Computed values

Formula & Symmetry & System & Theory & Remark & Theoretical energy gap [eV] & experiment \\
\hline
cubic ZrRuCoIn & F$\bar{4}$3m & - & HISS & doubtful & 0.38 & - \\
ScHfGa & P4/nmm & - & PBEsol & - & 0.00 & - \\
trigonal Co$_{6}$NiGe$_{2}$Si$_{2}$ & P3m1 & - & mBEEF & - & 0.00 & - \\
TiAgGe2 & P4/nmm & - & HSE06 & - & 0.00 & - \\
orthorhombic Nb$_{2}$Ni & Cmmm & Cmmm ordered phase & optPBE-vdW & - & 0.00 & - \\
Hf3Cu & P4/mmm & - & HSE06 & - & 0.00 & - \\
monoclinic Si$_{2}$H$_{2}$Cl$_{4}$ & P2$_{1}$/c & - & HISS & - & 6.43 & - \\
rhombohedral PtP & R$\bar{3}$m & - & PBEsol & - & 0.00 & - \\
trigonal Hg$_{6}$S$_{4}$SeTe & P3m1 & -2% uniaxial strain parallel to [11$\bar{2}$0] & PBE0 & doubtful & 0.75 & - \\
rhombohedral PtAl & R$\bar{3}$m & keeping the PtCu lattice & LDA & - & 0.00 & unstrained PtAl (cubic chiral B20 (FeSi type), P213): band gap 0 eV (metallic, no gap) \\
Hf3Sc2In3 & Immm & - & SOGGA & - & 0.00 & - \\
hexagonal ordered GaSe$_{0.75}$S$_{0.25}$ & P6$_{3}$mc & - & M06-2X & - & 4.11 & - \\